SevenNet-0 (machine-learned potential) run on lithium niobium bismuth oxide (Li2NbBiO6) in R3, #146, -2.4% uniaxial strain along [1-100] finished: volume = 12 Å³ per atom
GGA-PBE run on Hg5MnSe2Te4 in Cm finished: energy of formation = -0.2 eV per atom
PET-OMat-S (machine-learned potential) run on rhombohedral Sb in R-3m finished: volume = 32 Å³ per atom [experiment: volume 30.21 Å³/atom (299 K, diffraction)]
rigid-ion Morse (force field) run on calcium titanium tin oxide (Ca2TiSnO6) in P4/mmm, #123 finished: volume = 12 Å³ per atom